Simulation summary

GaPdLi2 (space group F-43m) | DFT (PBEsol) (remark: without LO-TO splitting) | highest phonon wavenumber at q = 0 (without LO–TO splitting) 426 cm-1
ordered Zn0.5Hg0.5Se (space group Cm), +1% strain applied along the [001] axis | Stillinger-Weber (force field) (remark: without LO-TO splitting) | highest phonon wavenumber at q = 0 (without LO–TO splitting) 312 cm-1
Ba2ZnSn (space group Fm-3m) | SevenNet-0 (machine-learned potential) (remark: without LO-TO splitting) | highest phonon wavenumber at q = 0 (without LO–TO splitting) 59 cm-1
Si (space group Ia-3), -3% biaxial strain in the (001) plane | r2SCAN meta-GGA (remark: without LO-TO splitting) | highest phonon wavenumber at q = 0 (without LO–TO splitting) 495 cm-1; vs experiment: unstrained Si (Fd-3m): highest zone-centre phonon = 520 cm⁻¹ (Raman scattering)
Nowotny–Juza lithium zinc nitride, +1% strain applied along the [111] axis | PBEsol+D3 (remark: without LO-TO splitting) | highest phonon wavenumber at q = 0 (without LO–TO splitting) 505 cm-1
MgCaRb2F6 (space group Fm-3m), 3 GPa | SevenNet-0+D3(BJ) (machine-learned potential) (remark: without LO-TO splitting) | highest phonon wavenumber at q = 0 (without LO–TO splitting) 500 cm-1
AlInAsSb (space group Pmmn) | DFT (PBEsol) (remark: without LO-TO splitting) | highest phonon wavenumber at q = 0 (without LO–TO splitting) 229 cm-1
GaSr3PO3 (space group P63/mmc) | DFT (PBEsol) (remark: without LO-TO splitting) | highest phonon wavenumber at q = 0 (without LO–TO splitting) 794 cm-1
RhPt2Zn (space group Cmmm), -3% biaxial strain in the (001) plane | DFT-LDA (remark: without LO-TO splitting) | highest phonon wavenumber at q = 0 (without LO–TO splitting) 265 cm-1
scheelite-type calcium molybdenum oxide | DFT (PBEsol) (remark: without LO-TO splitting) | highest phonon wavenumber at q = 0 (without LO–TO splitting) 879 cm-1; vs experiment: highest zone-centre phonon = 877 cm⁻¹ (Raman spectroscopy)
zinc-blende ZnS (space group F-43m) | r2SCAN meta-GGA (remark: without LO-TO splitting) | highest phonon wavenumber at q = 0 (without LO–TO splitting) 273 cm-1; vs experiment: highest zone-centre phonon = 277 cm⁻¹ (Raman scattering at room temperature)
ordered Zr0.5Ti0.5Se2 (space group P2/m), -1% strain applied along the [010] axis | rVV10 (remark: without LO-TO splitting) | highest phonon wavenumber at q = 0 (without LO–TO splitting) 267 cm-1
β-barium fluorozirconate | DFT (PBEsol) (remark: without LO-TO splitting) | highest phonon wavenumber at q = 0 (without LO–TO splitting) 549 cm-1
1T-platinum(IV) selenide (space group P-3m1), sheared by +0.75% between the [11-20] and [0001] axes | rVV10 (remark: without LO-TO splitting) | highest phonon wavenumber at q = 0 (without LO–TO splitting) 206 cm-1
Au4Si (space group I-42m), -4.5% uniaxial strain along [110], other dimensions held | r2SCAN meta-GGA (remark: without LO-TO splitting) | highest phonon wavenumber at q = 0 (without LO–TO splitting) 346 cm-1
CsCO3 (space group R-3c) | SevenNet-l3i5 (machine-learned potential) (remark: without LO-TO splitting) | highest phonon wavenumber at q = 0 (without LO–TO splitting) 1412 cm-1